Calculated properties

CrCuKS3 (Cmcm) by r2SCAN meta-GGA -> V/N 20 Å^3/atom
ZnCu2O4 (Imma) by r2SCAN meta-GGA -> V/N 10 Å^3/atom
BaLi2Na2Te3 (P4mm) by r2SCAN meta-GGA -> V/N 30 Å^3/atom
MnLiO2 (Cm) by r²SCAN+U+rVV10 -> V/N 9 Å^3/atom [measured: MnLiO2 (Pmmn): volume = 9.23 Å³/atom (diffraction)]